arsenopyrite iron arsenic sulfide, (010) facet, no spin by r2SCAN+rVV10 => E_surf 1.57 J/m²
cubic PTO by r2SCAN+rVV10 => rigidity modulus 106 GPa, E 270 GPa; vs measured: PbTiO3 (P4mm): Young's modulus = 81 GPa (298 K)
Ruddlesden–Popper Sr4Ti3O10 by r2SCAN meta-GGA => electronic part of the relative permittivity (ε_el) 5.09, lowest optical phonon frequency ω_opt(Γ) 56 cm-1, wavenumber of the highest vibrational mode at the Brillouin zone center with TO–LO splitting 751 cm-1; vs measured: electronic permittivity = 4.7 (powder, infrared reflectivity fit)
LaVN3 in P21/c by HSE06 hybrid DFT => calculated E_g^dir 1.60 eV
zinc-blende cadmium sulphide by G0W0@r2SCAN => calculated G₀W₀ quasiparticle gap to which the spectrum is aligned 2.36 eV; vs measured: band gap = 2.42 eV (sphalerite, 298 K)
TiV2N in P4/nmm by G0W0@r2SCAN => hot-electron lifetime at 2 eV (G0W0) 5.3 fs, electron inelastic mean free path λ at 2 eV in the G0W0 approximation 0.9 nm, electron inelastic mean free path λ at 5 eV in the G0W0 approximation 0.33 nm, G0W0 quasiparticle lifetime of holes 2 eV below the Fermi level 3.8 fs, inelastic scattering length of holes at 2 eV in the G0W0 approximation 0.7 nm
lead sesquioxide (Pb2O3) in P21/c by HSE06 hybrid DFT => net magnetization 0.00 μB/atom
orthorhombic LaScO3 in Pnma by HSE06 hybrid DFT => calculated E_gap 5.87 eV; vs measured: band gap = 6.0 eV (onset of optical conductivity)
Ba2Ir3O8 in C2/m, (100) facet by r2SCAN meta-GGA => E_surf 0.69 J/m²
forsterite (magnesium orthosilicate) in Pnma by Boltzmann equation in r2SCAN => off-diagonal fraction κ_OD/κ_L at 300 K (BTE, r2SCAN) 4.84 %, mean relative phonon linewidth at 300 K (BTE, r2SCAN) 1.18 %
Zr6C5 in C2/m by r2SCAN meta-GGA => ΔE_f -0.97 eV per atom
La3Y2Bi3 in P63/mcm by r2SCAN+rVV10, from the optical spectrum => ω_p,intra 1.72 eV
Er4UC4 in C2/m by r2SCAN meta-GGA => ΔE_f -0.50 eV per atom
ScGeO in P4/nmm by r2SCAN meta-GGA => ΔE_f -2.25 eV per atom
Ag2CuCoO4 in P2/m by r2SCAN+U+rVV10 => mean atomic volume 11.2 Å3/atom
InSnO2 in R-3m by r2SCAN meta-GGA => D_calc 6.98 g/cm³, energy relative to competing phases 107 meV atom⁻¹, energy of cohesion 4.24 eV per atom, density of states at the Fermi energy 0.12 per eV per atom
open-framework silicon (Si24) by r2SCAN meta-GGA => r2SCAN Boltzmann-transport lattice thermal conductivity κ_l along the best-conducting direction at 300 K 93.03 W/m·K
BaHoAgSe3 in Cmcm, temperature: 300, carriers: holes, doping: 19 by phonons at Γ and the response to a field (r2SCAN+rVV10) => relative permittivity ε_r (static, AMSET input) 15.5, effective polar optical phonon energy 21 meV
Mg3Hg2Se5 in Imm2, (010) surface by r2SCAN meta-GGA => E_surf 0.36 J/m²
SnGe2O6 in C2/c by HSE06 hybrid DFT => calculated E_g^dir 4.36 eV, D_calc 4.95 g/cm³, energy relative to competing phases 48 meV atom⁻¹
strontianite (strontium carbonate) by AMSET without the carriers' screening of phonons (r2SCAN's bands fitted to HSE06's, with spin-orbit coupling) => n-type carrier mobility at 600 K computed with AMSET 2 cm2/V·s, (S²σ)_max (n-type, T = 600 K, AMSET) 1.1 μW/(cm K²), n-type Seebeck coefficient S (10¹⁹ cm⁻³, 600 K, AMSET) -361 μV K⁻¹, maximum n-type thermoelectric figure of merit at 600 K for an assumed κ_L 0.06, μ_e (AMSET, 600 K, second-best axis) 2 cm2/V·s, polar optical phonon scattering rate of electrons in the pure crystal at 600 K 762.4 per ps
GaCr4S8 in F-43m by r2SCAN meta-GGA => ΔE_f -0.95 eV per atom
BeB2C2 in Pmmn by r2SCAN, averaged at 300 K, over all directions => mean hole effective mass m_h* 0.73 m_0
A15 Zr3Au by r2SCAN meta-GGA => D_calc 9.36 g/cm³, energy relative to competing phases -33 meV atom⁻¹, energy of cohesion 5.48 eV per atom, density of states at the Fermi energy 0.93 per eV per atom
MgHgTeSe in R3m by strained cells' stresses (r2SCAN+rVV10) => AMSET input longitudinal modulus 63 GPa
ordered BeTe0.5Se0.5 in I-42d, (102) facet by r2SCAN+rVV10 => E_surf 0.62 J/m²
Y4BiTe7 in P-4m2 by r2SCAN+rVV10 => rigidity modulus 30 GPa, E 79 GPa
silver perrhenate (AgReO4) in I41/a by r2SCAN meta-GGA => ΔE_f -1.41 eV per atom; vs measured: formation enthalpy = -176 kcal/mol (298 K)
Ca2MnTaO6 in P21/m by r2SCAN meta-GGA => bulk modulus 160 GPa
LuBi3O6 in R-3 by HSE06 hybrid DFT => net magnetization 0.00 μB/atom
Al2Ge4O11 in P-1 by r2SCAN+rVV10 => rigidity modulus 36 GPa, E 89 GPa
NbMnB3 in Cmcm by r2SCAN meta-GGA => calculated E_gap 0.00 eV